According to PBE+D3(BJ), AuScCl4 [C2/m] (at 1.5 GPa) has a frequency of the lowest Γ-point optical mode (negative values denote imaginary frequencies) of -83.32 1/cm.
At the PET-OMAD-S (machine-learned potential) level, corundum-type Ga2O3 (-2% uniaxial strain along [0001]) shows an energy difference ΔE with respect to the unstrained lattice of 3.156 meV/atom and a uniaxial stress σ (positive in tension) of -5.268 GPa.
At the MEAM (force field) level, Al2Mg [Fd-3m, No. 227] shows a frequency of the lowest Γ-point optical mode (negative values denote imaginary frequencies) of 128.1 1/cm.
At the PBE0@PBE level, Ge3SSeTe [Cm, No. 8] shows a theoretical Eg (direct) of 1.471 eV.
At the PBE+U level, Ruddlesden-Popper MnCa2O4 [I41/acd, No. 142] shows a net magnetization of 0.00 Bohr magnetons per atom.
At the WC level, AgCuZrS3 [Cmcm] (remark: doubtful) shows a directional harmonic mean hole mass ⟨1/mh*⟩⁻¹ of 0.494 m₀.
At the DFT-PBEsol level, CdMgTe2 [I-42d, No. 122] shows an average volume per atom of 33.8 Å³ per atom.
At the rev-vdW-DF2 level, SnZnO2 [P21/m, No. 11] (remark: without LO-TO splitting) shows a highest phonon wavenumber at q = 0 (without LO–TO splitting) of 565 1/cm.
According to AM05, KYTi2O6 [P4/mmm] (at 1.5 GPa) has a directional harmonic mean hole mass ⟨1/mh*⟩⁻¹ of 1.397 m₀.
At the DFT-PBE level, TiHf2SiO8 [Cmm2, No. 35] (+2% biaxial strain in the (100) plane) shows an average volume per atom of 11.4 Å³ per atom.
When unstrained Ti (P63/mmc) is measured, the volume is 17.66 Å³/atom (diffraction). According to MEAM (force field), alpha-Ti [P63/mmc, No. 194] (+0.8% biaxial strain in the (0001) plane) has an average volume per atom of 17.8 Å³ per atom.
At the DFT-PBE level, WGeSi [Cm] (+2.4% uniaxial strain along [100]) shows a theoretical band gap of 0.00 eV.